Relaxed structures from a DFT study of interstitial B in Dy2O3 (Ia-3)

They can include metastable forms and reference structures, such as a clean host or a free molecule. Learned potentials proposed many of the starting structures, and made any amorphous part.

A periodic cell (BDy32O48, charge -3), relaxed in HSE06 with forces of up to 0.11 eV/Å left:
81
Lattice="0 0 -10.5989 0 10.5989 0 10.5989 0 0" pbc="T T T"
Dy 8.01 2.374 -10.584
Dy 10.576 10.487 -10.593
Dy 2.71 8.293 -10.456
O 3.826 1.456 -9.546
O 6.834 3.98 -9.534
O 1.662 6.678 -9.366
O 8.936 9.33 -9.396
O 1.076 3.867 -9.251
O 6.405 6.888 -9.25
O 9.519 1.555 -9.186
O 9.281 6.388 -9.187
O 4.364 9.248 -9.158
O 6.66 1.126 -9.081
O 3.967 4.304 -9.095
O 1.418 9.691 -8.891
Dy 0.03 8.031 -8.374
Dy 5.316 2.725 -8.279
Dy 7.654 5.388 -8.008
Dy 3.046 0.09 -7.914
Dy 8.257 0.085 -7.902
Dy 2.335 5.285 -7.911
Dy 0.024 2.681 -7.657
Dy 5.33 8 -7.618
O 9.209 4.249 -6.866
O 1.408 1.127 -6.753
O 3.944 6.394 -6.796
O 6.638 9.625 -6.757
O 6.346 3.888 -6.68
O 1.001 6.827 -6.692
O 9.557 9.134 -6.667
O 4.284 1.605 -6.599
O 6.789 6.714 -6.371
O 9.14 1.422 -6.3
O 1.478 3.932 -6.326
O 3.804 9.276 -6.318
Dy 10.561 5.305 -5.37
Dy 0.023 0.022 -5.312
Dy 7.93 3.013 -5.327
Dy 5.28 5.351 -5.28
Dy 2.618 7.625 -5.339
Dy 7.933 8.343 -5.327
Dy 5.268 0.034 -5.233
Dy 2.625 2.361 -5.223
O 8.998 6.624 -4.363
O 6.786 1.408 -4.249
O 3.761 4.018 -4.217
O 1.488 9.217 -4.238
O 9.537 3.775 -3.962
O 1.385 6.25 -4.002
O 1.034 1.492 -3.891
O 4.246 6.893 -3.923
O 6.346 9.146 -3.92
O 9.186 9.604 -3.898
O 6.61 4.241 -3.841
O 3.892 1.073 -3.733
Dy 10.525 7.869 -3.147
Dy 5.248 2.703 -2.965
Dy 8.246 5.233 -2.67
Dy 7.668 0.04 -2.639
Dy 2.914 5.518 -2.561
Dy 2.236 10.56 -2.555
Dy 0.007 2.678 -2.269
Dy 5.321 8.005 -2.273
O 9.374 6.664 -1.579
O 9.214 1.122 -1.484
O 1.407 4.258 -1.527
O 6.67 6.372 -1.542
O 1.33 7.293 -1.477
O 3.936 9.608 -1.463
O 6.362 1.582 -1.367
O 4.254 3.89 -1.363
O 6.806 9.3 -1.059
O 1.496 1.401 -1.02
O 9.148 3.963 -1.045
O 3.962 6.742 -0.974
B 0.658 8.534 -0.976
Dy 0.19 5.646 -0.183
Dy 8.139 7.73 -0.115
Dy 5.323 0.073 0
Dy 2.642 3.043 -0.004
Dy 5.365 5.372 -0.003

A periodic cell (BDy32O48, charge -2, net moment 1 μB), relaxed in DD-RSH-CAM with forces of up to 0.62 eV/Å left:
81
Lattice="0 0 -10.5989 0 10.5989 0 10.5989 0 0" pbc="T T T"
Dy 5.252 0.025 -10.566
Dy 7.945 2.347 -10.552
Dy 2.675 8.279 -10.582
O 1.509 6.645 -9.577
O 9.082 9.194 -9.555
O 3.754 1.385 -9.53
O 6.776 3.97 -9.538
O 9.564 1.439 -9.271
O 1.078 3.766 -9.255
O 6.384 6.825 -9.289
O 3.929 4.25 -9.159
O 9.242 6.349 -9.154
O 4.256 9.113 -9.215
O 1.344 9.54 -9.156
O 6.656 1.066 -9.067
Dy 5.286 2.666 -8.29
Dy 0.005 7.951 -8.322
Dy 2.327 5.281 -7.992
Dy 7.636 5.336 -7.985
Dy 2.952 10.58 -7.962
Dy 8.317 10.586 -7.965
Dy 0.018 2.592 -7.66
Dy 5.362 7.963 -7.641
O 9.236 4.225 -6.865
O 3.989 6.319 -6.867
O 1.407 1.065 -6.823
O 6.702 9.555 -6.787
O 4.274 1.473 -6.696
O 6.364 3.808 -6.692
O 1.064 6.779 -6.73
O 9.569 9.092 -6.687
O 9.126 1.375 -6.417
O 1.514 3.919 -6.401
O 6.847 6.691 -6.36
O 3.84 9.198 -6.404
Dy -0.001 5.279 -5.364
Dy 2.693 7.564 -5.357
Dy 2.673 2.318 -5.341
Dy 7.968 2.931 -5.324
Dy 5.354 5.312 -5.322
Dy 8.018 8.324 -5.258
Dy 0.024 10.579 -5.261
Dy 5.301 10.582 -5.314
O 6.705 1.42 -4.285
O 3.835 3.94 -4.297
O 9.136 6.64 -4.278
O 1.694 9.183 -4.312
O 1.142 1.559 -3.976
O 9.553 3.791 -3.979
O 4.283 6.779 -3.954
O 1.451 6.219 -3.932
O 6.346 9.113 -3.902
O 3.941 1.05 -3.818
O 6.685 4.249 -3.835
B 9.446 9.727 -3.391
Dy 5.282 2.674 -3.024
Dy 0.175 7.823 -2.945
Dy 3.003 5.273 -2.679
Dy 8.317 5.277 -2.686
Dy 2.307 10.577 -2.697
Dy 7.432 0.082 -2.545
Dy 10.549 2.581 -2.37
Dy 5.269 7.97 -2.31
O 9.121 9.241 -2.078
O 6.68 6.353 -1.566
O 1.365 4.213 -1.546
O 3.928 9.591 -1.492
O 9.095 1.214 -1.434
O 4.235 3.813 -1.392
O 9.621 6.635 -1.402
O 1.204 9.018 -1.385
O 6.253 1.597 -1.302
O 1.428 1.327 -1.085
O 9.086 3.928 -1.053
O 3.804 6.665 -1.072
O 6.623 9.213 -0.942
Dy 10.441 10.455 -0.255
Dy 8.022 7.659 -0.169
Dy 2.619 2.949 -0.05
Dy 0.002 5.247 -0.019
Dy 5.319 5.317 -0.027

A periodic cell (BDy32O48, charge -3), relaxed in DD-RSH-CAM with forces of up to 0.17 eV/Å left:
81
Lattice="0 0 -10.5989 0 10.5989 0 10.5989 0 0" pbc="T T T"
Dy 8.008 2.376 -10.584
Dy 10.576 10.491 -10.589
Dy 2.713 8.288 -10.455
O 3.829 1.457 -9.543
O 6.83 3.98 -9.532
O 1.658 6.676 -9.365
O 8.937 9.33 -9.391
O 9.515 1.554 -9.184
O 1.081 3.867 -9.249
O 9.278 6.39 -9.186
O 6.405 6.883 -9.249
O 4.362 9.25 -9.156
O 6.661 1.129 -9.083
O 3.966 4.302 -9.097
O 1.422 9.688 -8.886
Dy 0.03 8.031 -8.372
Dy 5.316 2.725 -8.278
Dy 7.654 5.387 -8.006
Dy 3.045 0.091 -7.913
Dy 8.256 0.084 -7.902
Dy 2.336 5.287 -7.913
Dy 0.023 2.682 -7.657
Dy 5.33 8 -7.619
O 9.209 4.247 -6.861
O 1.409 1.131 -6.751
O 3.944 6.396 -6.794
O 6.639 9.622 -6.754
O 6.349 3.889 -6.681
O 1.005 6.824 -6.692
O 9.555 9.138 -6.667
O 4.283 1.602 -6.6
O 6.786 6.715 -6.373
O 9.141 1.424 -6.305
O 1.476 3.931 -6.33
O 3.809 9.276 -6.319
Dy 10.564 5.304 -5.37
Dy 0.022 0.023 -5.312
Dy 7.93 3.011 -5.325
Dy 5.28 5.351 -5.281
Dy 2.621 7.628 -5.339
Dy 7.933 8.342 -5.329
Dy 5.271 0.035 -5.234
Dy 2.627 2.363 -5.226
O 9 6.624 -4.364
O 6.786 1.408 -4.245
O 3.766 4.017 -4.216
O 1.487 9.218 -4.239
O 9.534 3.779 -3.961
O 1.386 6.255 -4.002
O 1.038 1.493 -3.892
O 4.244 6.89 -3.923
O 6.35 9.149 -3.919
O 9.184 9.601 -3.906
O 6.612 4.239 -3.844
O 3.893 1.077 -3.738
Dy 10.524 7.868 -3.15
Dy 5.25 2.703 -2.964
Dy 8.244 5.236 -2.67
Dy 7.673 0.038 -2.637
Dy 2.911 5.516 -2.562
Dy 2.239 10.564 -2.558
Dy 0.007 2.679 -2.272
Dy 5.321 8.006 -2.276
O 9.374 6.66 -1.578
O 9.213 1.129 -1.48
O 1.407 4.257 -1.523
O 6.67 6.375 -1.539
O 1.322 7.289 -1.472
O 3.937 9.606 -1.462
O 6.364 1.578 -1.368
O 4.252 3.892 -1.364
O 6.802 9.299 -1.062
O 1.495 1.406 -1.025
O 9.147 3.962 -1.049
O 3.961 6.741 -0.98
B 0.655 8.525 -0.971
Dy 0.185 5.641 -0.18
Dy 8.138 7.731 -0.115
Dy 5.323 0.073 0.001
Dy 2.643 3.042 -0.004
Dy 5.363 5.372 -0.003
